Simulation summary

[HSE06 hybrid DFT] ordered ZnTe₀.₅S₀.₅ (space group R3m): calculated Eg^dir = 1.29 eV
[r2SCAN meta-GGA] ScNiCu (space group Cmcm): current spin polarization P (majority minus minority) = 0.00 %, smallest principal value of the plasma frequency tensor = 3.71 eV, largest principal plasma frequency = 4.45 eV, ρλ product = 11.4 10⁻¹⁶ Ω m², resistivity–mean free path product along the most favorable axis = 9.6 10⁻¹⁶ Ω m², resistivity scaling figure of merit ρ0 × λ (worst axis) = 15.2 10⁻¹⁶ Ω m²
[r²SCAN+rVV10] RbNbB2O6 (space group Pmn21): average volume per atom = 13.8 Å^3/atom; vs measured: RbNbB2O6 (Pc): volume 13.71 Å³/atom (diffraction)
[r²SCAN+rVV10] Ba₂Bi (space group I4/mmm), (001)-oriented surface: surface energy = 0.43 J/m2